Crystal, Symmetry, Theory, Remark, Result, experimental value
Co5Si2, "C2/m, monoclinic", r²SCAN, -, calculated energy band gap 0.00 eV, -
BaSrAlO2(BO3), "P4bm, tetragonal", r²SCAN, -, formation energy -3.04 eV per atom, -
KMnCl2, "P4/mmm, tetragonal", r²SCAN+U, -, calculated energy band gap 1.95 eV, -
Sc2CBr, R-3m, r²SCAN, -, net spin moment 0.00 μB per atom, -
YZnPO, "P63mc, hexagonal", r²SCAN, -, formation energy -2.08 eV per atom, -
YZnAsO, "R-3m, rhombohedral", r²SCAN, -, net spin moment 0.00 μB per atom, -
La2Cu3Ni2O8, "I4/mmm, tetragonal", r²SCAN, the magnetic order is undecided, maximum local moment m_max 1.69 Bohr magnetons; magnetisation μ0M 0.04 T; absolute value of the spin polarization at EF 47 %; E(lowest non-FM order) − E(FM) -35 meV per magnetic atom, -
strontium manganite, "Pm-3m, cubic", r²SCAN, -, net spin moment 0.00 μB per atom, -
tetragonal spinel copper manganite, -, r²SCAN, -, crystal density 5.50 g/cc; decomposition energy ΔEd (compound minus competing phases) 23 meV/atom; cohesive energy 4.81 eV per atom; DOS(EF) 0.47 per eV per atom, CuMn2O4 (Fd-3m): density 5.01 g/cm³
BaSr2AlO4F, "I4/mcm, tetragonal", r²SCAN, -, volume per atom 14.8 Å3/atom, -
tetragonal SrCuO2, -, r²SCAN, -, misfit strain for the best symmetry-preserving match to Ni(001) 11.0 %; minimum matching area on Ni(001) within 2% lattice mismatch 30 Å²; lattice mismatch strain with Ni(001) for the best simple match that retains symmetry 11.0 %; ε_misfit on Ni(001) (best simple lattice match) 6.5 %, -
CrVO3, "R3c, rhombohedral", r²SCAN+U, -, calculated lowest direct bandgap 1.56 eV, -
Cs2RbMoO3F3, "R3m, rhombohedral", r²SCAN, -, volume per atom 20.0 Å3/atom, -
LaMnRuO6, "P312, trigonal", r²SCAN, -, volume per atom 12.8 Å3/atom, -
NaMgFeAs2, "P3m1, trigonal", r²SCAN, -, net spin moment 0.00 μB per atom, -
B2 TiFe, -, r²SCAN, -, volume per atom 12.7 Å3/atom, volume 13.18 Å³/atom (diffraction)